Formula & Symmetry & Case & Functional & Computed energy band gap [eV] & expt. \\
\hline
orthorhombic CsYHgSe$_3$ & Cmcm, #63 & +0.75% uniaxial deformation along [010] & evGW0@r2SCAN & 2.71 & unstrained CsYHgSe3 (Cmcm): band gap 2.54 eV (single crystal, (001) face, single-crystal optical absorption) \\